Simulation summary

formula & symmetry & system & theory & average volume per atom [Å3/atom] & measured \\
\hline
Sc$_{2}$GeS$_{4}$ & R$\bar{3}$m, No. 166 & - & LDA & 21.0 & - \\
LaPd4Zn & Cmmm & -4.5% biaxial strain in the (100) plane & HISS & 17.5 & - \\
CdHg2S3 & Imm2 & - & PET-OMat-S (machine-learned potential) & 26.7 & - \\
InGa$_{3}$Te$_{3}$S & P3m1, No. 156 & 2 GPa & rVV10 & 28.9 & - \\
Al$_{2}$SbBi & I$\bar{4}$2d, No. 122 & - & LDA & 29.7 & - \\
NbRuNiCu & P$\bar{1}$, No. 2 & - & PBEsol & 13.0 & - \\
CrRh2Sn & I4/mmm & +2% uniaxial strain along [110] & r2SCAN & 15.3 & - \\
ZrNbWN3 & P-3m1 & - & r2SCAN+rVV10 & 10.9 & - \\
Ta$_{5}$Pt & Cmmm, No. 65 & - & PET-OMAD-S (machine-learned potential) & 17.1 & - \\
Sr$_{2}$MgAs$_{2}$ & Cmc2$_{1}$, No. 36 & - & r2SCAN & 28.9 & - \\
SnGe$_{7}$Si$_{4}$ & P1, No. 1 & (001)-plane biaxial strain: +0.8% & PBEsol & 22.9 & - \\
InBNAs & R3m, No. 160 & - & r2SCAN & 14.9 & - \\
wurtzite InP & - & (11$\bar{2}$0)-plane biaxial strain: -2.4% & r2SCAN & 25.0 & unstrained InP (F-43m): volume 25.03 Å³/atom (diffraction) \\
Al$_{2}$In$_{2}$P$_{3}$Sb & Pmm2, No. 25 & - & PBEsol & 24.7 & - \\
Sr3Ca3As4P2 & P-62m & - & r2SCAN+rVV10 & 27.5 & - \\
HgHBr & P1, No. 1 & - & PBEsol & 27.5 & - \\